Calculated properties

| Crystal | Space group | System | observed | Theory | Result |
|---|---|---|---|---|---|
| MgCd3Te4 | Cm | - | - | PBE0 | computed widest gap near the Fermi level 2.539 eV; computed gap between filled and empty levels 2.539 eV |
| TiSi3C4 | Cm | - | - | HSE06 | shortest distance between two atoms 1.862 Å |
| tetragonal yttrium disilicide(110) surface | - | slab thickness = 8.3 Å | YSi2 (phase not stated): work function 3.2 eV (thermionic emission) | HISS | work function 3.9 eV |
| Ta5Cu | C2/m | - | - | r²SCAN | lattice constant a 10.25 Å; lattice constant b 3.401 Å; lattice constant c 6.190 Å; density 15.67 g/cm³; mean distance to the nearest neighbour 2.782 Å; β of the conventional cell 108.0 ° |
| Ta₇Nb(100) surface | I4/mmm, No. 139 | slab thickness = 11.6 Å | - | LDA | work function 4.5 eV |
| Cu₂GeSe₃ (copper germanium selenide) | Cmc2₁, No. 36 | - | Cu2GeSe3 (Cc): volume 21.48 Å³/atom (293 K, diffraction) | r²SCAN | volume 22 Å³ per atom |
| CoAuSn4 | R-3m | - | - | HSE06 | computed band gap 0.0 eV |
| LaPtSn2 | P21/m | - | - | r²SCAN+SOC | density of states within about 0.4 eV of the Fermi level 0.354 states/eV per atom |